Simulation summary

Task: estimate the r²SCAN result for Ba2C12HF (space group P-6m2).
Answer: shear modulus 84 GPa and Young's modulus 210 GPa

Task: estimate the GGA-PBEsol result for C11b NbSi2.
Answer: shear modulus 138 GPa and Young's modulus 332 GPa
In experiments on NbSi2 (P6222), the shear modulus is 153.2 GPa (single crystal, resonant ultrasound spectroscopy) and the Young's modulus is 362.8 GPa.